Simulation summary

| Crystal | Symmetry | Case | experiment | Functional | Remark | Result |
|---|---|---|---|---|---|---|
| SnZrPb₂O₆ | No. 25 | - | - | HSE06@PBE | - | calculated bandgap 3.41 eV |
| VCd₄RbO₇ | No. 186 | - | - | r2SCAN | - | magnetization M 0.00 μ_B/atom |
| GaSb | - | sheet | - | PBE | - | avg. NN distance r_NN 2.571 angstrom; thickness t measured between outermost atomic centres 0.000 angstrom; a-axis length 4.453 angstrom; avg. NN distance at the Sb site (3 neighbors) 2.571 angstrom |
| Al₂YLaO₆ | No. 123 | +0.75% shear strain between [110] and [001] | - | r2SCAN | - | m_e* 0.52 m_e |
| Zr₂Al₄C₅ | No. 166 | +1.5% biaxial strain in the (0001) plane, other dimensions held | - | PET-MAD-S 1.6 (machine-learned potential) | - | strain energy per atom 7.783 meV per atom; ⟨σ_∥⟩ (tension positive) 6.674 GPa |
| Cu₃Mn₄YO₁₂ | No. 204 | - | - | PBE+U | - | maximum local spin moment 3.740 μB |
| SnPb₄S₄Te | No. 160 | +4.5% uniaxial strain along [010], other dimensions held | - | PBEsol | - | strain energy per atom 14.87 meV per atom; σ (uniaxial, tension positive) 3.801 GPa |
| chalcopyrite silver aluminum selenide | - | +3% biaxial strain in the (110) plane | unstrained AgAlSe2 (I-42d): band gap 2.55 eV | HSE06@PBE | - | calculated minimum direct energy gap 2.001 eV |
| PtIr₆ | No. 166 | - | - | GFN1-xTB (tight binding) | - | average volume per atom 15.6 Å^3/atom |
| Zr₂BiNaO₆ | No. 99 | - | - | SevenNet-0 (machine-learned potential) | - | average volume per atom 15.0 Å^3/atom |
| ScGe2SbTe5 | P3m1 | +0.75% biaxial strain in the (0001) plane | - | HSE03 | - | calculated bandgap 0.55 eV |
| CuPt-type GaAs₀.₅Sb₀.₅ | - | - | - | LDA | - | average volume per atom 25.0 Å^3/atom |
| CuAgI₂ | - | 2D sheet | - | PBE | - | a-axis length 4.311 angstrom; unit cell dimension b 8.889 angstrom; avg. NN distance r_NN 2.719 angstrom; thickness t measured between outermost atomic centres 3.777 angstrom |
| antiperovskite AlSc₃C | No. 221 | - | - | r2SCAN | - | bulk modulus B_0 105 GPa |
| Al₂GaScO₆ | No. 146 | - | - | MACE-MPA-0 (machine-learned potential) | - | bulk modulus B_0 194 GPa |
| WHfO₅ | No. 6 | - | - | MACE-MPA-0 (machine-learned potential) | - | average volume per atom 13.5 Å^3/atom |
| NbZrN₂ | No. 123 | - | - | PET-MAD-S 1.6 (machine-learned potential) | - | average volume per atom 11.5 Å^3/atom |
| MoAsBr | No. 187 | - | - | LDA (VWN) | - | mean density of states in a window of roughly ±0.2 eV centred on E_F 0.948 states/eV per atom |
| Ag₄Zr₃Ge₂ | No. 189 | - | - | rVV10 | doubtful: it includes the strain energy of another functional's geometry | formation enthalpy -0.27 eV per atom |
| wurtzite MgSe | P63mc | - | MgSe (zinc blende, F-43m): band gap 4.05 eV (300 K) | PBEsol | - | calculated bandgap 2.52 eV |
| ordered Sn₀.₃₇₅Si₀.₁₂₅Ge₀.₅ | No. 156 | +3% uniaxial strain along [0001] | - | PET-MAD-S 1.6 (machine-learned potential) | - | strain energy per atom 7.057 meV per atom; σ (uniaxial, tension positive) 2.751 GPa |
| GeMgO2 | P21/m | on the lattice of SnMgO2 | - | PW91 | - | m_e* 0.53 m_e |
| HfTiSi2 | Cmmm | - | - | optB86b-vdW | - | average volume per atom 16.0 Å^3/atom |
| Ta2O5 | Pmmn | +0.75% uniaxial strain along [001] | - | revPBE | - | m_e* 0.46 m_e |
| Zn₃Cd₃STe₅ | No. 8 | -1.5% biaxial strain in the (001) plane | - | PBEsol | - | average volume per atom 28.7 Å^3/atom |
| WMoP2Br2 | P-6m2 | at 1 GPa | - | r2SCAN+rVV10 | - | mean density of states in a window of roughly ±0.2 eV centred on E_F 0.979 states/eV per atom |
| zinc-blende boron phosphide | - | -2% uniaxial strain along [110] | - | CHGNet 0.3.0 (machine-learned potential) | - | strain energy per atom 0.895 meV per atom; σ (uniaxial, tension positive) -1.154 GPa |
| β-germanium nitride | - | started as P63 | - | PBEsol | - | average volume per atom 12.4 Å^3/atom |
| K₂HF | No. 123 | +3% biaxial strain in the (110) plane | - | r2SCAN | - | m_e* 0.75 m_e |
| ZrTi₂Si₂ | No. 139 | - | - | MACE-MPA-0 (machine-learned potential) | - | VRH shear modulus G 42.51 GPa; polycrystalline Young's modulus (Hill) 115.3 GPa; elastic stiffness coefficient c11 146.6 GPa; elastic stiffness coefficient c12 139.9 GPa; elastic stiffness coefficient c13 93.76 GPa; elastic stiffness coefficient c33 269.6 GPa |
| germanium selenide (GeSe) | No. 186 | - | - | PBE | doubtful: it includes the strain energy of another functional's geometry | energy difference ΔE vs. the rock salt (B1) structure 90.53 meV per atom |
| SnBaS₂ | No. 166 | on the lattice of PbSnS2 | unstrained SnBaS2 (monoclinic, P21/c): band gap 2.4 eV | PBE0 | - | calculated bandgap 2.35 eV |